We ran r²SCAN+rVV10 on KBOF2 (P21/c) and found that its cell volume per atom is 13 Å^3/atom. As measured, it has a volume of 13.36 Å³/atom (296 K, diffraction).